First-principles data

Crystal & Symmetry & System & Method & Remark & Result & experimental value \\
\hline
RbMn2Cl6 & P4/mmm & - & r2SCAN+U+rVV10 & - & enthalpy of formation -1.58 eV per atom & - \\
Mo$_{2}$FeBaO$_{8}$ & P$\bar{3}$m1 & - & r²SCAN & - & enthalpy of formation -2.30 eV per atom & - \\
Nb$_{3}$CaO$_{6}$ & Immm & - & r²SCAN & - & maximum atomic magnetic moment μ$_{max}$ 0.18 Bohr magnetons; magnetisation μ$_{0M}$ 0.00 T; energy by which FM order is favored over the best competing order -9.4 meV per magnetic atom & - \\
Ba(N3)2 & I422 & - & DD-RSH-CAM with spin-orbit coupling & - & computed E$_{g}$^dir − E$_{g}$ (DD-RSH-CAM) 0.08 eV & - \\
BeGeP$_{2}$ & Pna2$_{1}$ & - & r²SCAN & - & density 3.41 g cm⁻³; formation energy with respect to competing phases 13 meV/atom; energy of cohesion 3.94 eV per atom & - \\
IrMnAs & P$\bar{6}$2m & - & r2SCAN+rVV10 & - & maximum atomic magnetic moment μ$_{max}$ 3.97 Bohr magnetons; magnetisation μ$_{0M}$ 0.00 T; magnitude of the spin polarization at the Fermi level 0.0 %; energy by which FM order is favored over the best competing order -45.7 meV per magnetic atom & - \\
Eu$_{2}$SiSe$_{4}$ & P2$_{1}$ & - & r2SCAN+rVV10 & - & cell volume per atom 26.6 Å³/atom & - \\
Rb2TaO2N & Cmcm & - & HSEsol & - & net magnetization 0.00 μ_B/atom & - \\
Mn2I3F & C2 & - & r2SCAN+U+rVV10 & - & enthalpy of formation -1.26 eV per atom & - \\
MnCoF$_{4}$ & P2/m & - & r2SCAN+U & the magnetic order is undecided & maximum atomic magnetic moment μ$_{max}$ 4.24 Bohr magnetons; magnetisation μ$_{0M}$ 0.32 T; energy by which FM order is favored over the best competing order -11 meV per magnetic atom & - \\
Rh$_{2}$GdH$_{3}$ & R$\bar{3}$m & - & r²SCAN & - & density 9.41 g cm⁻³; energy of cohesion 4.09 eV per atom; total density of states (TDOS) at E$_{F}$ 0.39 per eV per atom & - \\
tetragonal spinel Rh$_{2}$CuO$_{4}$ & - & - & HSE06 & - & maximum atomic magnetic moment μ$_{max}$ 0.72 Bohr magnetons; magnetisation μ$_{0M}$ 0.00 T; energy by which FM order is favored over the best competing order -4 meV per magnetic atom & ordered moment 0.56 μB (for Cu, reduced by quantum fluctuations, at 4 K, by neutron diffraction, on a powder) \\
Al2TeO6 & R3 & - & r²SCAN & - & enthalpy of formation -2.24 eV per atom & - \\
K4Cu3O6 & Cm & - & r²SCAN & - & enthalpy of formation -1.20 eV per atom & - \\
Pt$_{2}$NaO$_{4}$ & P$\bar{1}$ & - & r2SCAN+rVV10 & - & net magnetization 0.00 μ_B/atom & - \\
NiRb$_{2}$Cl$_{6}$ & Fm$\bar{3}$m & - & r2SCAN+rVV10 & - & density 3.26 g cm⁻³; formation energy with respect to competing phases -10 meV/atom; energy of cohesion 3.11 eV per atom & - \\
AuHfSi & Pnma & - & r²SCAN & - & cell volume per atom 17.0 Å³/atom & - \\
Cr$_{2}$MoC$_{2}$ & Cmcm & - & r²SCAN & - & maximum atomic magnetic moment μ$_{max}$ 1.97 Bohr magnetons; magnetisation μ$_{0M}$ 0.00 T; magnitude of the spin polarization at the Fermi level 0.0 %; energy by which FM order is favored over the best competing order -110 meV per magnetic atom & - \\
dipotassium hexafluorostannate & Fm$\bar{3}$m & treated as non-magnetic & r²SCAN & - & cell volume per atom 16.6 Å³/atom & - \\
cesium hexachloroselenate(IV) & P4$_{2}$/m & - & r2SCAN+rVV10 & - & cell volume per atom 36.6 Å³/atom & Cs2SeCl6 (Fm-3m): volume 30.00 Å³/atom (diffraction) \\
SbBrF$_{2}$ & I$\bar{4}$ & - & r2SCAN+D4 & - & enthalpy of formation -1.83 eV per atom & - \\
potassium aurate(III) & Cmcm & - & r²SCAN & - & density 5.84 g cm⁻³; formation energy with respect to competing phases 6 meV/atom; energy of cohesion 3.39 eV per atom & KAuO2 (Pmmm): density 7.06 g/cm³ (X-ray powder diffraction) \\
SnSmK & P4/nmm & - & r²SCAN & 4f moments left out & net magnetization 0.00 μ_B/atom & - \\
Gd$_{2}$Rb$_{3}$O$_{5}$ & P2/m & - & r²SCAN & - & net magnetization 0.00 μ_B/atom & - \\